Simulation summary

| Crystal | Space group | Theory | Mean atomic volume [Å³/atom] | experimental value |
|---|---|---|---|---|
| silver orthovanadate | P-43n | r2SCAN+U | 14.2 | Ag3VO4 (C2/c): volume 14.55 Å³/atom (153 K, diffraction) |
| GdCu8Cd3InGe3Te4Se12 | Pm | r2SCAN+rVV10 | 24.3 | - |
| BaRu2SiC | Cmcm | DFT (PBEsol) | 16.7 | - |
| WFePt2 | Pmmn | r2SCAN meta-GGA | 14.4 | - |
| Mg32TeSe25S6 | R3m | r2SCAN meta-GGA | 20.1 | - |
| ordered Ga1.5Al0.5O3 | P21/m | r2SCAN meta-GGA | 10.3 | - |
| YCuO2 | I41/amd | r2SCAN+U | 14.6 | - |
| PbMn15S16 | R-3m | HSE06 hybrid DFT | 18.2 | - |